r2SCAN+rVV10 predicts that Ti₃SiC₄ in P6̄m2, #187 has a density of 4.016 g/cm³, an average nearest-neighbor distance of 1.986 Å, a unit cell dimension a of 3.438 Å, a cell parameter along the c axis of 8.876 Å and a mean Ti-site bond distance (CN = 3) of 1.987 Å.
r2SCAN predicts that SmTeF in P4/nmm, #129 (remark: doubtful: it includes the strain energy of another functional's geometry) has an enthalpy of formation of -2.76 eV/atom.
SCAN+rVV10 predicts that RuCu₄Al₅ in C2/m, #12 has a calculated bandgap energy of 0.00 eV.
HSE06 gives B₆NP₅ in Pmm2, #25 (under biaxial strain of +3% in the (001) plane, other dimensions fixed) an average nearest-neighbor distance of 1.862 Å, a minimum distance from B to its nearest neighbors of 1.618 Å and a maximum first-shell bond length around boron of 2.005 Å.
AM05 predicts that TaSnSe2 in P63/mmc has a D(E) averaged from about 0.2 eV below to about 0.2 eV above E_F of 0.358 states/eV per atom.
LDA gives C₁₀H₆Cl₆N₂O₂ in P1̄, #2 a calculated smallest direct gap of 2.674 eV.
HSE06 gives RbOsF6 in R-3m a net magnetization of 0.38 μB/atom.
r2SCAN gives Sc2PdSb3 in P-4m2 (+1.5% biaxial strain in the (001) plane, other dimensions held) an average nearest-neighbor distance of 2.949 Å, a minimum distance from Sb to its nearest neighbors of 2.817 Å and a maximum first-shell bond length around antimony of 3.511 Å.
HSE06+D3 predicts that SiSSe in P2₁/c, #14 (-1% strain applied along the [001] axis) has a calculated smallest direct gap of 3.921 eV, a median of the optical transition energies of 7.765 eV, an E_strain of 0.367 meV atom⁻¹ and a uniaxial stress (tension positive) of -0.396 GPa.
HSE06 predicts that SrSnZr2O6 in R3 (at 16 GPa) has a calculated smallest direct gap of 3.797 eV and an orientationally averaged effective hole mass (harmonic average) of 2.014 mₑ.
SevenNet-0 (machine-learned potential) predicts that WCo2Al3 in P4/mmm (remark: doubtful: it relaxed to a cell whose proportions differ from the given one's by over 8%) has an isotropic shear modulus μ (Hill approximation) of 56.47 GPa, a VRH-averaged elastic modulus E of 155.3 GPa, a second-order elastic constant C11 of 258.2 GPa, a second-order elastic constant C12 of 181.4 GPa, a second-order elastic constant C13 of 191.8 GPa and a second-order elastic constant C33 of 225.7 GPa.
r2SCAN predicts that Fe₃Co₂PtNi₂ in Fmmm, #69 (remark: doubtful: it relaxed to a cell whose proportions differ from the given one's by over 8%) has a speed of sound (longitudinal, polycrystalline) of 5.439 km s⁻¹, a polycrystalline shear wave velocity of 2.797 km s⁻¹ and a Debye temperature from elastic constants of 408.5 K.
HSE06+D3 predicts that ZrS₃ in Cmcm, #63 (+0.5% strain applied along the [001] axis) has a calculated bandgap energy of 1.91 eV. Experimentally, unstrained ZrS3 (monoclinic, P21/m) has an optical gap of 2.17 eV (single crystal, optical transmission).
PET-OMat-S (machine-learned potential) predicts that Mn₃Ni₅ in Cmmm, #65 has a min. optical phonon freq. at Γ (imag. as negative) of 127.8 cm-1.
SCAN+rVV10 gives Pb₆SSeTe₄ in Cm, #8 ((100)-plane biaxial strain: -3%) a calculated smallest direct gap of 0.767 eV.
PBEsol+DMFT gives NiPdSi2O8 in Imm2 a long-time d-shell moment in the paramagnet (maximum over sites) of 0.044 μB and a largest instantaneous d-shell moment m_inst of 1.178 μB.
PET-MAD-S 1.6+D3(BJ) (machine-learned potential) gives HI3 in P21/m (remark: without LO-TO splitting) a highest optical phonon frequency at Γ of 2209 cm-1.
PBEsol gives HfRuGe in Pnma, #62 a cell volume per atom of 16.2 Å³/atom.
HSE06 predicts that Ta₃Nb₂W₃ in Immm, #71 has a D(E) averaged from about 0.2 eV below to about 0.2 eV above E_F of 0.703 states/eV per atom.
PBEsol gives Pb₂SnTiO₆ in P4mm, #99 an electron band mass of 0.49 mₑ.
revTPSS predicts that ZrVNi₂Si₄ in P4mm, #99 has a D(E) averaged from about 0.2 eV below to about 0.2 eV above E_F of 0.614 states/eV per atom, a spin polarization near E_F of -1.18 % and a largest on-site spin moment of 0.260 μB.
PBEsol gives K₂HgCl₄ in C2/m, #12 a cell volume per atom of 28.5 Å³/atom. As measured, K2HgCl4 (Pnma) has a volume of 30.60 Å³/atom (diffraction).
r2SCAN+D3(BJ) gives C₄H₅N₃Se₅ in P1̄, #2 (remark: without LO-TO splitting) a highest optical phonon frequency at Γ of 3481 cm-1.
HSE06 gives CdSnP₂ in Amm2, #38 a calculated bandgap energy of 0.00 eV. Experimentally, CdSnP2 (chalcopyrite, I-42d) has a band gap of 1.17 eV (direct, lowest interband transition A).
r2SCANh gives Pb₂CdSnS₄ in R3m, #160 a calculated smallest direct gap of 1.043 eV.
PBEsol gives TiAlO3 in R3m (remark: without LO-TO splitting) a highest optical phonon frequency at Γ of 813 cm-1.
r2SCAN+D3(BJ) gives WMoSSe₃ in P2₁/m, #11 an orientationally averaged effective hole mass (harmonic average) of 0.854 mₑ.
PBEsol gives La₄ZnAg₅ in Amm2, #38 a Debye temperature from elastic constants of 178.5 K.
PBEsol predicts that rutile VO2 in P42/mnm (spins up-down-up-down) has a net magnetization of 0.00 μB/atom.
HSE06 gives Sn3Pb3STe5 in Cm a minimum distance from Sn to its nearest neighbors of 2.630 Å and a maximum first-shell bond length around tin of 3.647 Å.
vdW-DF-C09 predicts that Na₂Ge₂Se₅ in P2₁/c, #14 has a calculated smallest direct gap of 1.366 eV.
LDA predicts that Na₂AlH₅ in P4/mmm, #123 (under biaxial strain of +3.6% in the (110) plane, other dimensions fixed) has an energy at which optical absorption first reaches 10 per micrometre of 4.397 eV, a R(589 nm) of 10.52 %, a refractive index at a wavelength of 589 nm of 1.960, an extinction coefficient at 589 nm of 0.002, a refractive index at a wavelength of 193 nm of 2.091 and an extinction coefficient at 193 nm of 1.809.